DFT results

compound, symmetry, system, method, result, measured
Fe₂CoNi(110) surface, P4/mmm, film 4.1 angstroms in thickness, PBE, average nearest-neighbor distance 2.375 Å; film thickness (nucleus to nucleus) 2.200 Å; shortest interatomic distance d_min 2.366 Å, -
w-BN, P63mc, "(11-20) surface, 12.8 Å film", HSE06@PBE, calculated lowest direct bandgap 5.776 eV, "BN (hexagonal layered, P63/mmc): smallest direct gap 6.36 eV (film, 300 K, photocurrent excitation spectroscopy)"